Simulation summary

1. NdScO3 [Pnma]: vdW-DF2 cell volume per atom 13.8 A^3/atom [experiment: volume 12.91 Å³/atom (diffraction)]
2. K2Si4O9 [P63/m]: vdW-DF-cx unit-cell parameter a 6.621 Å, lattice parameter c 9.586 Å [experiment: a = 6.612, c = 9.51 Å (diffraction)]